| formula | symmetry | system | theory | remark | result | lab value |
|---|---|---|---|---|---|---|
| Heusler ZrNi2Ga | Fm-3m | (110) surface, 6.4 Å film | PET-MAD-S 1.6 (machine-learned potential) | - | γ$_{surf}$ 1.75 J m⁻² | - |
| Ba-Rh-In compound BaRh$_2$In | R-3m, rhombohedral | (11-20) slab, slab thickness = 9.2 Å | SevenNet-0 (machine-learned potential) | - | γ$_{surf}$ 0.86 J m⁻² | - |
| AgSnSb | F-43m | (110) surface, 7.1 Å film | HSE06 | doubtful: it includes the strain energy of another functional's geometry | γ$_{surf}$ 0.42 J m⁻² | - |
| Sc4PdAg3 | P4/mmm | (110) surface, 11.8 Å film | optB88-vdW | doubtful: the k-mesh, or the interpolation on it, may be too coarse | near-Fermi-level density of states (DOS, window half-width ≈ 0.2 eV) 0.952 states/eV per atom | - |
| Yb2Sn | P63/mmc | neutral Xe interstitial, 36-atom cell | SCAN | - | near-Fermi-level density of states (DOS, window half-width ≈ 0.4 eV) 0.198 states/eV per atom | - |
| Cd$_2$Pb$_2$S$_3$Te | Cm, monoclinic | (0 1 0) slab, slab thickness = 4.1 Å | HSE06 | doubtful: the cells may differ in a second way, such as a distortion that only some of them made, so their differences needn't come from the stated change | γ$_{surf}$ 0.11 J m⁻² | - |
| Ca-Mg-Al compound CaMg$_8$Al$_4$ | C2/m, monoclinic | neutral Mg vacancy (12-fold site), relative to the pure elements, supercell of 26 atoms | PBEsol | - | formation energy 0.88 eV | - |
| RhCoCu2Al6 | No. 156 | - | vdW-DF3-opt2 | - | near-Fermi-level density of states (DOS, window half-width ≈ 0.2 eV) 0.312 states/eV per atom | - |
| rubidium scandium fluoride RbSc$_2$F$_7$ | Cmmm, orthorhombic | - | PBEsol | doubtful | harmonic mean of the directional hole effective masses 4.482 m0 | - |
| V$_2$Ta$_2$CN$_3$ | P3m1, trigonal | (11-20) slab, slab thickness = 4.7 Å | HSE12 | doubtful: it includes the strain energy of another functional's geometry | γ$_{surf}$ 1.22 J m⁻² | - |
| magnesium rhodium silicide Mg$_2$Rh$_3$Si | Cmmm, orthorhombic | - | PBEsol | - | frequency of the lowest Γ-point optical mode (negative values denote imaginary frequencies) 108.3 cm-1 | - |
| Ba-Pd-Zn compound BaPdZn$_2$ | Cmcm, orthorhombic | Pd-site Ag, substitution level 1/8 | r²SCAN | - | near-Fermi-level density of states (DOS, window half-width ≈ 0.4 eV) 0.464 states/eV per atom | - |
| ilmenite-type magnesium metagermanate | R-3, rhombohedral | - | EV93 | - | theoretical widest band gap in the vicinity of the Fermi level 4.563 eV; theoretical gap between the highest occupied and lowest unoccupied levels 4.563 eV | MgGeO3 (Pbca): optical gap = 5.68 eV (polycrystal, 295 K, diffuse reflectance) |
| Sr-Mg-In compound Sr$_2$MgIn$_2$ | P4/mbm, tetragonal | In-site Sn, substitution level 1/12 | HSE06 | - | near-Fermi-level density of states (DOS, window half-width ≈ 0.4 eV) 0.627 states/eV per atom | - |
| Mg-Ru-Ga compound MgRuGa | Amm2, orthorhombic | - | PET-MAD-S 1.6 (machine-learned potential) | - | formation energy from the elements -0.27 eV per atom | - |
| FeCoPtNi | I-4m2 | (100) surface, 3.7 Å film | HSE06 | - | theoretical E$_g$ 0.00 eV | - |